At the PET-OMat-S (machine-learned potential) level, AlWMo2Co12 (space group P-6m2) (remark: without LO-TO splitting) shows a highest phonon wavenumber at q = 0 (without LO–TO splitting) of 335 1/cm.
According to PBEsol, monoclinic ordered In0.25Al0.75N (space group Pm, #6) (remark: without LO-TO splitting) has a highest phonon wavenumber at q = 0 (without LO–TO splitting) of 770 1/cm.
At the EAM (force field) level, Co4Pt5Ni (space group P2/m) (remark: without LO-TO splitting) shows a highest phonon wavenumber at q = 0 (without LO–TO splitting) of 245 1/cm.
At the SevenNet-l3i5 (machine-learned potential) level, tetragonal AlPd7 (space group I4/mmm, #139) (remark: without LO-TO splitting) shows a highest phonon wavenumber at q = 0 (without LO–TO splitting) of 219 1/cm.
At the r²SCAN level, cubic LiOsSnV (space group F-43m, #216) (remark: without LO-TO splitting) shows a highest phonon wavenumber at q = 0 (without LO–TO splitting) of 426 1/cm.
At the MACE-MPA-0 (machine-learned potential) level, monoclinic CGa2Mn2Sc2 (space group C2/m, #12) (remark: without LO-TO splitting) shows a highest phonon wavenumber at q = 0 (without LO–TO splitting) of 599 1/cm.
According to r²SCAN, TiPt2Al (space group P4/mmm) (-3% biaxial strain in the (001) plane, other dimensions held) (remark: without LO-TO splitting) has a highest phonon wavenumber at q = 0 (without LO–TO splitting) of 392 1/cm.
At the PET-OMat-S (machine-learned potential) level, tetragonal GeN8PbSi4 (space group I-4, #82) (remark: without LO-TO splitting) shows a highest phonon wavenumber at q = 0 (without LO–TO splitting) of 956 1/cm.
At the SevenNet-0 (machine-learned potential) level, trigonal AlNi4Ti2Zn (space group P-3m1, #164) (remark: without LO-TO splitting) shows a highest phonon wavenumber at q = 0 (without LO–TO splitting) of 332 1/cm.
According to Stillinger-Weber (force field), orthorhombic ordered Hg0.75Zn0.25Te (space group Amm2, #38) (remark: without LO-TO splitting) has a highest phonon wavenumber at q = 0 (without LO–TO splitting) of 254 1/cm.
According to HISS, cubic CrTl (space group Fd-3m, #227) (remark: without LO-TO splitting) has a highest phonon wavenumber at q = 0 (without LO–TO splitting) of 109 1/cm.
At the PET-OMat-S (machine-learned potential) level, Si13C (space group I-4m2) (remark: without LO-TO splitting) shows a highest phonon wavenumber at q = 0 (without LO–TO splitting) of 569 1/cm.
At the r²SCAN level, trigonal ordered Cd0.75Mg0.25S0.25Se0.75 (space group P3m1, #156) (remark: without LO-TO splitting) shows a highest phonon wavenumber at q = 0 (without LO–TO splitting) of 304 1/cm.
According to N12, hexagonal O6Ru2Sr (space group P63/mcm, #193) (remark: without LO-TO splitting) has a highest phonon wavenumber at q = 0 (without LO–TO splitting) of 650 1/cm. In the lab, O6Ru2Sr (layered hexagonal, Ru honeycomb, P-31m) shows a highest zone-centre phonon of 632.5 cm⁻¹ (powder, 300 K, polarized Raman).
According to PET-OMAD-S (machine-learned potential), Sb2Te3 (space group R-3c) (remark: without LO-TO splitting) has a highest phonon wavenumber at q = 0 (without LO–TO splitting) of 150 1/cm. Experimentally, Sb2Te3 (rhombohedral, R-3m) has a highest zone-centre phonon of 165 cm⁻¹ (Raman spectroscopy).
At the PBEsol level, trigonal Sn2TaTi3 (space group P-3m1, #164) (remark: without LO-TO splitting) shows a highest phonon wavenumber at q = 0 (without LO–TO splitting) of 276 1/cm.
At the MACE-MPA-0 (machine-learned potential) level, orthorhombic ordered Ti2PtSi1.5Ge0.5 (space group Amm2, #38) (remark: without LO-TO splitting) shows a highest phonon wavenumber at q = 0 (without LO–TO splitting) of 356 1/cm.
At the LDA level, rhombohedral In2Pd3Sn3 (space group R-3m, #166) (remark: without LO-TO splitting) shows a highest phonon wavenumber at q = 0 (without LO–TO splitting) of 242 1/cm.
At the PBEsol level, orthorhombic BiNa2Rb (space group Cmcm, #63) (remark: without LO-TO splitting) shows a highest phonon wavenumber at q = 0 (without LO–TO splitting) of 178 1/cm.
At the rVV10 level, triclinic C20H18F2N2O4 (space group P-1, #2) (remark: without LO-TO splitting) shows a highest phonon wavenumber at q = 0 (without LO–TO splitting) of 3169 1/cm.
At the PET-OMat-S (machine-learned potential) level, tetragonal CdInPt (space group P4/nmm, #129) (remark: without LO-TO splitting) shows a highest phonon wavenumber at q = 0 (without LO–TO splitting) of 158 1/cm.
According to r2SCAN+D3(BJ), monoclinic C8H10N2O3 (space group Cc, #9) (at a pressure of 8 GPa) (remark: without LO-TO splitting) has a highest phonon wavenumber at q = 0 (without LO–TO splitting) of 3360 1/cm.
According to PBEsol+D3(BJ), NbPt3 (space group Pm-3m) (remark: without LO-TO splitting) has a highest phonon wavenumber at q = 0 (without LO–TO splitting) of 187 1/cm.
According to PBEsol, tetragonal CdP2Sn (space group P-4m2, #115) (remark: without LO-TO splitting) has a highest phonon wavenumber at q = 0 (without LO–TO splitting) of 316 1/cm.